Simulation summary

full-Heusler TiFe2Sn, (110) slab, 6.3 Å film; PBE (remark: doubtful); density of states within about 0.2 eV of the Fermi energy 1.396 states/eV per atom
Ga2AlAs2Sb (space group I-4m2), (100) slab, 4.2 Å film; vdW-DF-cx; ionization potential (IP) 4.89 eV
BAlN2, (11-20) thin film, about 9 Å thick (on the ordered crystal's own axes); PBE0@PBE; ionization potential (IP) 6.38 eV
WMoS2Se2 (space group Pm); PET-OMat-S+D3(BJ) (machine-learned potential); volume 18.6 Å³/atom
Sb4Se3Te3, sheet; r2SCAN+D3(BJ) (remark: doubtful); ionization potential (IP) 5.15 eV
lithium nickel phosphide (LiNiP), (100) thin film, about 8 Å thick (on the ordered crystal's own axes), with Cd for the outermost Li; PBE; work function φ 4.53 eV
diamond-cubic Ge (space group Fd-3m), (111) slab, 6.5 Å film, hydrogen-capped; PBEsol; ionization potential (IP) 4.61 eV
magnesium zinc oxide (MgZn2O3) (space group P3m1), neutral missing magnesium atom (site 2 of 2), 36-atom cell; PBEsol (remark: doubtful: the moment doesn't fit the electron count, so bands are partly filled on this k-mesh); M_tot per cell 1.75 μ_B; highest spin moment of any atom 0.291 μ_B
indium gallium aluminum phosphide (InGaAlP3) (space group Imm2), (010) slab, 5.9 Å film; HSE06@PBE; calculated minimum vertical band gap 1.467 eV
Pt4S2Se5Te (space group Cm); PBE+D3(BJ); ΔHf -0.38 eV per atom
cobalt nickel germanide (CoNiGe2) (space group Pmc2_1), lithium incorporated on the cobalt sublattice, 12.5% Li; r2SCAN+rVV10; density of states within about 0.4 eV of the Fermi energy 0.343 states/eV per atom
ordered AuBr0.5Cl0.5 (space group I-4m2); PBE+D3(BJ); volumetric mass density 8.049 g cm⁻³; average nearest-neighbor distance ⟨dNN⟩ 2.347 Å; cell parameter a 6.912 Å; lattice constant c 8.798 Å; Cl–neighbour distance averaged over the 2 closest atoms 2.320 Å; Br–neighbour distance averaged over the 2 closest atoms 2.427 Å
magnesium telluride (MgTe) (space group Fm-3m), (001) slab, 17.9 Å film; TPSS; conduction band minimum below the vacuum level 4.15 eV
HfSiTe (space group P4/nmm), (100) slab, 7.3 Å film; PBE; calculated Eg 0.00 eV
3R-NbSe2, nanosheet, 2 layers; optB86b-vdW; work function φ 5.73 eV; vs measured: NbSe2 (P63/mmc): work function = 5.9 eV
Be2Si2As3P (space group Pm), neutral missing arsenic atom (site 2 of 3), 32-atom cell; PBEsol; density of states within about 0.4 eV of the Fermi energy 0.121 states/eV per atom
zinc-blende CdS (space group F-43m), (110) surface, 16.8 Å film; PBE+D3(BJ) (remark: doubtful: it includes the strain energy of another functional's geometry); surface energy σ 0.54 J/m^2
ordered SnSe0.5Te0.5 (space group P2_1/m); r2SCAN+rVV10; ΔHf -0.36 eV per atom
indium gallium phosphide (In2GaP3) (space group Imm2), (010) slab, 18.2 Å film; PET-OMAD-S (machine-learned potential); surface energy σ 0.74 J/m^2
ordered PtSe1.75Te0.25 (space group Cm), nanosheet, 1 layer; PBE+D3(BJ); cleavage energy Ecl 0.75 J/m^2
nickel tungsten oxide (NiWO4) (space group P2/c), (001) slab, 9.8 Å film; PBEsol+U (remark: not the ground state); net magnetic moment μ 0.33 μB per atom
barium palladium oxide (Ba2PdO3) (space group Immm), neutral oxygen interstitial, 30-atom cell, from the pure elements; MACE-MPA-0 (machine-learned potential) (remark: doubtful); E_f -0.49 eV
Ti-Mo-Al compound Ti2MoAl (space group Fm-3m), (110) slab, 4.4 Å film; LDA; work function φ 4.43 eV
Li2PtSb (space group F-43m), (110) surface, 4.5 Å film; PBE; density of states within about 0.2 eV of the Fermi energy 0.414 states/eV per atom
B2 FeCo (space group Pm-3m), (110) surface, 5.9 Å film; PBEsol; work function φ 5.01 eV
ordered Ge0.25Si0.75 (space group P-4m2), neutral interstitial oxygen, 32-atom cell; r²SCAN; calculated maximum gap around the Fermi energy 0.801 eV; calculated occupied-unoccupied gap 0.801 eV
Nb-Mo-Ru compound NbMoRu6 (space group P4/mmm), neutral missing molybdenum atom, under +2% of biaxial strain in the (001) plane, 32-atom cell, from the pure elements; PBE; E_f 3.53 eV
potassium platinum fluoride (K2PtF6) (space group P-3m1), (10-10) slab, 5.1 Å film; PBE; surface energy σ 0.19 J/m^2
ordered Zr0.5Ti0.5N (space group P4/mmm), neutral missing nitrogen atom (next to 4 Ti and 2 Zr), 32-atom cell, from the pure elements; PBE; E_f 2.50 eV
dhcp Co, (0001) slab, 9.9 Å film; LDA; work function φ 5.36 eV; vs measured: Co (hcp, P63/mmc): work function = 5.1 eV ((0001) face, 300 K, photoemission)
1T-TaSe2 (space group P-3m1), phosphorus incorporated on the selenium sublattice, under -3% of biaxial strain in the (0001) plane, 25% P; PBE+D3(BJ); density of states within about 0.4 eV of the Fermi energy 0.446 states/eV per atom
C49 TiSi2 (space group Cmcm), neutral missing titanium atom, 30-atom cell, Ti-rich; PBEsol; E_f 2.97 eV